Calculated properties

## hexagonal BaTiTe3 (space group No. 194)
revPBE results
mean density of states in a window of roughly ±0.4 eV centred on E_F: 0.466 states/eV per atom

## orthorhombic CoPdNiSi6 (space group No. 44)
MACE-MPA-0 (machine-learned potential) results
bulk elastic modulus: 156 GPa

## NbMoS4 (space group P-6m2), Re substituting for Mo, under +3% of biaxial strain in the (0001) plane, 1 in 4
SCAN results
mean density of states in a window of roughly ±0.4 eV centred on E_F: 0.440 states/eV per atom

## monoclinic LiCa4GaAs4 (space group No. 8)
DFT-PBE results
cell parameter a: 16.03 Å
b lattice parameter: 4.237 Å
lattice parameter c: 7.226 Å

## orthorhombic Nb2CN (space group No. 74), neutral vacancy on the carbon sublattice (V(C)) (site 2 of 2), 32-atom cell
DFT-r2SCAN results
mean density of states in a window of roughly ±0.4 eV centred on E_F: 0.339 states/eV per atom

## hexagonal trisodium bismuthide(0001) surface (space group No. 194), 4.8 Å film
DFT-r2SCAN results
electron affinity (EA): 2.22 eV

## zinc blende aluminium arsenide(110) surface, 10.0 Å film
HSE06@PBE results
ionization potential (IP): 5.74 eV
observed: AlAs (F-43m): ionisation energy = 6 eV

## orthorhombic InGaAlP3(010) surface (space group No. 44), 7.9 Å film
HSE06@PBE results
ionization potential (IP): 5.81 eV

## tetragonal TaNbC2 (space group No. 123)
PET-OMAD-S (machine-learned potential) results
mean atomic volume: 11.0 A^3/atom

## lonsdaleite (C) (space group P63/mmc)
PBE0@PBE results
calculated smallest direct gap: 6.970 eV
observed: C (Fd-3m): smallest direct gap = 7.3 eV (ultraviolet reflectance with Kramers-Kronig analysis)

## monoclinic GaAlSb2 (space group No. 8)
MACE-MPA-0 (machine-learned potential) results
shear modulus (VRH average): 25.60 GPa
aggregate Young's modulus Y (VRH): 65.87 GPa
Voigt-Reuss-Hill Poisson ratio ν_VRH: 0.287
Vickers hardness predicted by an empirical model: 3.866 GPa
observed: Al0.5Ga0.5Sb (alloy, F-43m): Knoop hardness = 335 kgf/mm², or 3.29 GPa (polycrystal)

## tetragonal TiTaNb2C4(110) surface (space group No. 99), 6.6 Å film
DFT-PBEsol results
mean density of states in a window of roughly ±0.2 eV centred on E_F: 0.285 states/eV per atom

## HfZrSeTe3 (space group P3m1), Br substituting for Te (site 2 of 6), 1 in 18
optB88-vdW results
mean density of states in a window of roughly ±0.4 eV centred on E_F: 0.285 states/eV per atom

## Hf2ZrSe6, ultrathin sheet
RPBE results
electron affinity (EA): 4.89 eV

## Fe3Ge, thin film exposing the (111) face, about 8 Å thick, with Pt for the outermost Fe
DFT-PBEsol results
mean density of states in a window of roughly ±0.2 eV centred on E_F: 0.669 states/eV per atom
degree of spin polarisation around E_F: -67.55 %
maximum site-projected spin moment: 2.253 Bohr magnetons

## rhombohedral Bi5Sb3 (space group No. 160), tin on the bismuth site (Sn(Bi)) (next to 3 Sb), 5% Sn
RPBE results
calculated HOMO-LUMO gap: 0.000 eV

## tetragonal CuGaI4 (space group No. 82), tin on the gallium site (Sn(Ga)), 1 in 5
DFT-PBE results
cell parameter a: 6.671 Å
lattice parameter c: 11.59 Å
average of the 4 shortest interatomic distances from the doping site: 2.937 Å
change in cell volume per atom: 2.995 %

## rhombohedral MoCoNi3Si7 (space group No. 160), neutral interstitial cobalt (Co(i)), 36-atom cell, from the pure elements
SevenNet-0 (machine-learned potential) results
formation energy: -0.50 eV

## TaWS3Te (space group P3m1), neutral S interstitial, 24-atom cell
revTPSS results
mean density of states in a window of roughly ±0.4 eV centred on E_F: 0.546 states/eV per atom

## rock-salt MnO (space group Fm-3m), (001) surface, 6.7 Å film
DFT (LDA) results
remark: not the ground state
calculated energy band gap: 0.00 eV
observed: bulk MnO (manganosite, Fm-3m): band gap = 3.6 eV

## 4H-Cu (space group P63/mmc), (0001) surface, 10.5 Å film
PBE+D4 results
mean density of states in a window of roughly ±0.2 eV centred on E_F: 0.336 states/eV per atom

## gray tin (elemental tin), (111) face, 3.8 Å film, hydrogen-capped
DFT-PBEsol results
calculated energy band gap: 0.64 eV
observed: bulk Sn (α, Fd-3m): band gap = 0.0 eV (300 K)

## wurtzite cadmium(II) selenide
MACE-MPA-0 (machine-learned potential) results
formation energy from the elements: -0.64 eV per atom
observed: formation enthalpy = -136 kJ/mol (hexagonal)

## orthorhombic WGeSi(001) surface (space group No. 63), 4.6 Å film
DFT (LDA) results
E_vac − E_F: 4.85 eV